zircon-type HoPO4 was studied in rVV10 (remark: without LO-TO splitting), where its highest optical phonon frequency at Γ equals 995 cm-1. In experiments on it, the highest zone-centre phonon is 1055 cm⁻¹ (295 K, micro-Raman). Cu2ZnSnSe4 (space group I-42m) was studied in PET-MAD, harmonic, on a structure that the potential relaxed and DFT didn't (remark: without LO-TO splitting), where its highest optical phonon frequency at Γ equals 216 cm-1. Measurements on Cu2ZnSnSe4 (I-4) find a highest zone-centre phonon of 236 cm⁻¹ (powder, Raman). Within rev-vdW-DF2, fluorite-type SrCl2 (space group Fm-3m) (remark: without LO-TO splitting) is found to have a highest optical phonon frequency at Γ of 184 cm-1. Within LDA, Nb3Br8 (space group R-3m) (remark: without LO-TO splitting) is found to have a highest optical phonon frequency at Γ of 318 cm-1. Experimentally, it has a highest zone-centre phonon of 310 cm⁻¹ (300 K, polarized Raman scattering).